Computed values

Ti2CrAg (P4/mmm) / MACE-MPA-0 (machine-learned potential) (remark: doubtful: it relaxed to a cell whose proportions differ from the given one's by over 8%) / formation energy per atom: 0.0 eV atom⁻¹
CsCuSe (P63/mmc) / HSE12 / calculated bandgap: 1.7 eV
Y2CoTiO6 (R-3) / vdW-DF-cx (remark: doubtful: it includes the strain energy of another functional's geometry) / formation energy per atom: -3.0 eV atom⁻¹
Mo3S4Se2 (Cm), pressurized to 6 GPa / HSE06+D3 / mean atomic volume: 17 Å3/atom
Zr2Co2Ag (P4/mbm) / GGA-PBEsol / formation energy per atom: -0.3 eV atom⁻¹
Cu2Sb-type manganese aluminum germanide (P4/nmm) / PET-OMat-S (machine-learned potential) / mean atomic volume: 15 Å3/atom [experiment: volume 15.15 Å³/atom (diffraction)]
ordered Cd0.2Zn0.8S0.4Se0.6 (R3m), (0001) in-plane biaxial strain of +2.4% / PET-OMat-S (machine-learned potential) / mean atomic volume: 24 Å3/atom
Ba2Zr2N5 (P4/mmm) / r2SCAN+rVV10 / formation energy per atom: -1.1 eV atom⁻¹
Fe2B3 (Cmcm) / GGA-PBEsol / B_0: 288 GPa
Sr3SiS (Pm-3m) / HSE / formation energy per atom: -0.8 eV atom⁻¹
SrAu3Al2 (P6/mmm) / HSE (remark: without LO-TO splitting) / top zone-centre optical mode: 299 cm⁻¹
SnCdSSe (P2/m) / HSE / calculated bandgap: 0.5 eV
magnesium germanium nitride (R-3m) / SevenNet-0 (machine-learned potential) / lowest zone-centre optic mode frequency (negative when imaginary): 160.0 cm⁻¹
Y3NbO7 (Cmcm), +0.8% biaxial strain in the (001) plane / PET-OMAD-S (machine-learned potential) / E_strained − E_unstrained: 1.419 meV atom⁻¹ / average in-plane stress (tensile positive): 2.176 GPa
BeMn3Te4 (P-4m2), +2.25% strain along the [110] axis, no transverse cell relaxation / GGA-PBEsol / hole conductivity effective mass (directional harmonic mean): 0.830 m_e / largest on-site spin moment: 4.116 μB / E_strained − E_unstrained: 2.301 meV atom⁻¹ / uniaxial stress (tension positive): 1.252 GPa
WNb2O6 (C2), with the lattice vectors of WTi2O6 / r²SCAN / calculated bandgap: 0.0 eV